Crystal & Symmetry & System & Functional & Remark & Result & expt. \\
\hline
MoFeIrGe & F4̄3m & - & PET-OMat-S (machine-learned potential) & not the ground state & volume 14.0 Å³/atom & - \\
C₁₈H₈N₄O₂ & P2₁/c & under an applied pressure of 4 GPa & r²SCAN+D3(BJ) & - & lowest optical phonon at the zone centre (negative if imaginary) 44.42 cm⁻¹ & - \\
Ni7Ge2Si2 & P3m1 & at 6 GPa & rSCAN & - & density of states within about 0.4 eV of the Fermi level 0.479 states/eV per atom & - \\
W3Se3S2Te & Cm & - & GGA-PBEsol & - & mean electron effective mass 0.58 m_e & - \\
Sr₂Pb₄I₁₁Br & Pm & - & r²SCAN+rVV10 & - & volume 42.7 Å³/atom & - \\
Fe4RhGa5 & P4/mmm & - & DFT-LDA & - & volume 11.6 Å³/atom & - \\
SrIr₂In₉ & P6/mmm & - & MACE-MPA-0 (machine-learned potential) & - & formation energy -0.23 eV/atom & - \\
In5C3N & P63mc & - & r²SCAN & - & formation energy 0.65 eV/atom & - \\
GaAl₂BAs₄ & Imm2 & - & GGA-PBEsol & - & density of states within about 0.2 eV of the Fermi level 0.419 states/eV per atom & - \\
CsTaF₆ & R3̄m & - & DD-r²SCANH & - & calculated smallest direct gap 12.46 eV; median energy of the optical transitions 19.08 eV & - \\
GeO2 & C2/m & +1% uniaxial strain along [001], other dimensions held & optB88-vdW & - & calculated band gap 3.67 eV & unstrained GeO2 (rutile, P42/mnm): band gap 4.68 eV \\
RePtS2Se2 & Cm & on the lattice of TaPtS2Se2 & r²SCAN+D3(BJ) & - & density of states within about 0.2 eV of the Fermi level 0.625 states/eV per atom & - \\
Hf2NiCu3AlGa & P3m1 & +1.5% biaxial strain in the (0001) plane & GGA-PBEsol & - & density of states within about 0.4 eV of the Fermi level 0.427 states/eV per atom; energy relative to the unstrained cell 6.088 meV/atom; mean in-plane stress, positive in tension 4.477 GPa & - \\
Pt₆AgAu & P4/mmm & (001) in-plane biaxial strain of +3% & r²SCAN & doubtful & energy relative to the unstrained cell 15.23 meV/atom & - \\
ZnAlSbSe & R3m & - & WC & - & shear modulus (Hill average) 25.75 GPa; Young's modulus (Hill average) 66.69 GPa; elastic constant C11 92.86 GPa; elastic constant C12 35.60 GPa; elastic constant C13 32.46 GPa & - \\
Hf₃S₂Se₂Te₂ & P3m1 & +1.8% shear deformation between [11̄00] and [0001] & HSE06+D3(BJ) & - & calculated band gap 0.00 eV & - \\
HfFeAl₅ & P4/mmm & (110) in-plane biaxial strain of -1.2% & r²SCAN & - & energy relative to the unstrained cell 3.828 meV/atom; mean in-plane stress, positive in tension -3.177 GPa & - \\
CaIrIn₂ & Cmcm & - & PET-MAD-S 1.6 (machine-learned potential) & - & lowest optical phonon at the zone centre (negative if imaginary) 79.18 cm⁻¹ & - \\
TaVNi₈ & Pmmm & - & SevenNet-l3i5 (machine-learned potential) & - & lowest optical phonon at the zone centre (negative if imaginary) 37.23 cm⁻¹ & - \\
I₂Br & C2 & -1% uniaxial deformation along [100] & GW (G0W0@HSE06) & doubtful: the step to a band edge, which was taken from another method's bands, may not hold here & calculated smallest direct gap 3.179 eV & - \\
Mn₃FePt₄ & P4/mmm & with the lattice vectors of Mn₃FeCo₄ & rVV10 & - & density of states within about 0.2 eV of the Fermi level 1.392 states/eV per atom; spin polarisation near the Fermi level -38.50 %; largest spin moment on one atom 2.907 μB; magnetocrystalline anisotropy (positive for an easy axis) 0.023 meV/atom; magnetocrystalline anisotropy per volume (positive for an easy axis) 0.319 MJ/m³; orbital moment of the most magnetic element 0.042 μB & - \\
CsPbBr₃ & R3̄c & - & GGA-PBEsol & - & volume 39.4 Å³/atom & CsPbBr3 (Pnma): volume 39.66 Å³/atom (293 K, diffraction) \\
Mg₂Al₂O₅ & P6₃/mmc & - & GGA-PBEsol & - & bulk modulus 172 GPa & - \\
Cd₂Sn₂SiO₈ & C2/m & under an applied pressure of 10 GPa & GGA-PBEsol & doubtful: the cells may differ in a second way, such as a distortion that only some of them made, so their differences needn't come from the stated change & calculated band gap 1.13 eV & - \\